DFT results

Within DFT (PBE), HfMo2N6W3 [C2/m] (-3.6% (001) biaxial strain) is found to have a longest distance from Mo to its first shell of neighbours of 2.244 Å and a strain normal to the (001) plane of 2.035 %. Within DFT (PBE), CdHg2Mg2Te5 [I-4m2] ((110)-plane biaxial strain: +3%, cell clamped out of plane) is found to have a mean electron mass of 0.06 m_e. AlGaN3Y [Cm] (uniaxially strained by +1.5% along [001]) was studied in HSE06@PBE, where its calculated smallest direct gap equals 4.030 eV. BaO6SrTi2 [Fm-3m] (uniaxially strained by -3% along [001]) was studied in DFT (PBE), where its density equals 5.528 g/cm³, its mean distance to the nearest neighbour equals 2.136 Å, its shortest distance from O to its first shell of neighbours equals 1.935 Å, its longest distance from O to its first shell of neighbours equals 2.011 Å and its mean transverse strain equals 0.808 %. Within DFT (PBE), As2KMn2 [I4/mmm] (remark: not the ground state) is found to have a volume of 21 Å³/atom. Within RPBE, a sheet of SSe5Sn3 (remark: doubtful) is found to have an electron affinity of 5.0 eV. Al3AsNP [P3m1] (uniaxially strained by -2.4% along [0001]) was studied in DFT-LDA, where its volume equals 17 Å³/atom. Within MACE-MPA-0 (machine-learned potential), a sheet of SrTe6Zr (both in-plane lattice constants changed by +3.6%) is found to have an energy relative to the unstrained cell of 24.67 meV/atom and a mean in-plane stress, positive in tension of 4.242 N/m. Cu2SiPAs [P4mm] was studied in DFT (PBE) (remark: doubtful), where its density of states within about 0.2 eV of the Fermi level equals 0.317 states/eV per atom. BInN2 [P-6m2] was studied in rev-vdW-DF2 (remark: doubtful: the cell is unstable against strain in DFT), where its elastic constant C11 equals -228600 GPa, its elastic constant C12 equals 229200 GPa, its elastic constant C13 equals 62.04 GPa, its elastic constant C33 equals 32.20 GPa and its elastic constant C44 equals 35.52 GPa. O6PbRu2Sr [P4mm] was studied in DFT (PBE), where its density of states within about 0.2 eV of the Fermi level equals 0.532 states/eV per atom and its spin polarisation near the Fermi level equals 2.85 %. AlNTi2 [P63/mmc] was studied in BLYP, where its density of states within about 0.2 eV of the Fermi level equals 0.476 states/eV per atom. Within DFT (PBE), PbPt2S2Te [P-4m2] is found to have a volume of 25 Å³/atom. Within WC, C2SiTa [P63mc] is found to have a density of states within about 0.2 eV of the Fermi level of 0.348 states/eV per atom. O13Pb4Sn2Ta2 [Imm2] was studied in HSE06@PBE, where its calculated band gap equals 2.5 eV. Within PBE+SOC, MoSeTe [P63mc] is found to have a hole mass (harmonic mean over directions) of 1.071 m_e. Within GFN1-xTB (tight binding), C7Sn [P-6m2] (remark: doubtful: it relaxed to a cell whose proportions differ from the given one's by over 8%) is found to have a density of states within about 0.2 eV of the Fermi level of 0.144 states/eV per atom. S2W [P63/mmc] (+1.5% (0001) biaxial strain) was studied in PBE+D3(BJ), where its volume equals 18 Å³/atom. As measured, unstrained S2W (P63/mmc) has a volume of 17.68 Å³/atom (diffraction). Within RPBE, GeO6SiSn [Cc] (remark: doubtful: it includes the strain energy of another functional's geometry) is found to have an energy of formation of -1.7 eV/atom. Within r2SCAN meta-GGA, Nb3Ru2Al7 [Fmmm] is found to have a longest distance from Al to its first shell of neighbours of 2.846 Å. CaLa2O6Ti [P21/c] (uniaxially strained by +1.5% along [010]) was studied in DFT-LDA, where its volume equals 13 Å³/atom. IrCoNiAl3 [P3m1] was studied in DFT (PBE), where its net moment equals 0.1 μB/atom. Sr2ZrSnO6 [I4/m] was studied in PBE0, where its calculated band gap equals 6.6 eV. Within PBE+D3(BJ), Mo2S3Se [P3m1] (+1% uniaxial strain along [11-20]) is found to have a volume of 18 Å³/atom.